Computed values

| Compound | Symmetry | System | Functional | Remark | Volume [Å³ per atom] | experiment |
|---|---|---|---|---|---|---|
| InGa2Sb3 | I-4m2 | - | PET-OMat-S (machine-learned potential) | - | 32.1 | - |
| zinc-blende GaN | F-43m | - | LDA | - | 11.1 | GaN (P63mc): volume = 11.52 Å³/atom (diffraction) |
| B1 Cd3 N3 | P4/mmm | - | WC | - | 13.3 | - |
| Cr1 N6 Nb4 Ta1 | P3m1 | +0.8% strain applied along the [11-20] axis | r2SCAN | - | 10.5 | - |
| S2 Zr1 | I4₁/amd | - | PET-MAD-S 1.6+D3(BJ) (machine-learned potential) | - | 23.2 | - |
| Ti2C | Fd-3m | -0.8% biaxial strain in the (110) plane | PBEsol | - | 12.9 | - |
| Ge5 Hf1 Si4 | Cm | - | PET-OMat-S (machine-learned potential) | - | 23.5 | - |
| TaNbO5 | Pmn21 | +0.75% biaxial strain in the (010) plane | PBEsol | - | 14.0 | - |
| O3 Sn1 Zr2 | P-6m2 | - | MACE-MPA-0 (machine-learned potential) | doubtful: it relaxed to a cell whose proportions differ from the given one's by over 8% | 17.1 | - |
| Al1 O4 Ta1 | C2/m | - | PBEsol | - | 11.8 | volume = 11.73 Å³/atom (diffraction) |
| RhHgPb4 | I422 | - | r2SCAN | - | 25.5 | - |
| Br3 Cl1 K4 | Im-3m | - | MACE-MPA-0 (machine-learned potential) | - | 31.9 | - |